MoWS2Se2 (No. 187) (+3% equibiaxial strain in (0001)) was studied in DFT (PBEsol) (remark: doubtful: the gap is so narrow that the bands may be crossed or inverted), where its computed band gap Eg equals 0.05 eV. Experimentally, MoWS2Se2 (alloy, P63/mmc) has an optical gap of 1.74 eV (nanostructure, UV-Vis absorbance).
potassium iron fluoride (KFeF3) (No. 123) was studied in LDA (VWN), where its computed band gap Eg equals 0.00 eV.
Within DFT (PBE), NbMo3N4 (P-6m2) (-1% biaxial strain in the (10-10) plane) is found to have a computed band gap Eg of 0.00 eV.
Within HSE03, PtHfS2Se2 (No. 10) (shear strain of +1.12% between the [001] and [010] directions) is found to have a computed band gap Eg of 0.89 eV.
Within hybrid DFT (HSE06), cubic TiSrO3 (No. 221) (under biaxial strain of +1% in the (001) plane, other dimensions fixed) is found to have a computed band gap Eg of 3.17 eV. Measurements on unstrained TiSrO3 (cubic perovskite, Pm-3m) find a band gap of 3.25 eV.
Within rev-vdW-DF2, PtTiSe2Te2 (No. 164) (4 GPa) is found to have a computed band gap Eg of 0.00 eV.
rock salt ZrC (+1.6% equibiaxial strain in (110)) was studied in rSCAN, where its computed band gap Eg equals 0.00 eV.
ordered PbS0.5Se0.5 (No. 160) was studied in hybrid DFT (HSE06), where its computed band gap Eg equals 1.27 eV. In the lab, PbS0.5Se0.5 (alloy, Fm-3m) shows a band gap of 0.33 eV (300 K).
Within PBE0, ordered Rb0.5K0.5Cl (No. 123) (-1.6% uniaxial strain parallel to [001]) is found to have a computed band gap Eg of 6.85 eV.
Within hybrid DFT (HSE06), BaSiF6 (No. 10) is found to have a computed band gap Eg of 4.14 eV.
14H-SiC (P3m1) (+2% biaxial strain in the (0001) plane) was studied in PBE0@PBE, where its computed band gap Eg equals 3.27 eV. As measured, unstrained SiC (2H, P63mc) has a band gap of 3.3 eV.
layered hexagonal AlN (P63/mmc) (+2.4% uniaxial strain along [0001]) was studied in GW (G₀W₀@PBE), where its computed band gap Eg equals 4.54 eV. In the lab, unstrained AlN (adamantine, P63mc) shows a band gap of 6.2 eV (300 K).
Within DFT (r2SCAN), lanthanum yttrium aluminum oxide (LaYAl2O6) (No. 121) is found to have a computed band gap Eg of 4.22 eV.
Within WC, the V-Ir-Cu compound V2Ir3Cu3 (No. 115) (10 GPa) is found to have a computed band gap Eg of 0.00 eV.
Within HSE06@PBE, Na4CaTe2Cl2 (I4/mmm) is found to have a computed band gap Eg of 1.80 eV.
Within revPBE, B2 CoAl (Pm-3m) (at 10 GPa) is found to have a computed band gap Eg of 0.00 eV. When CoAl (Pm-3m) at ambient pressure is measured, the band gap is 0 eV (metallic, no gap).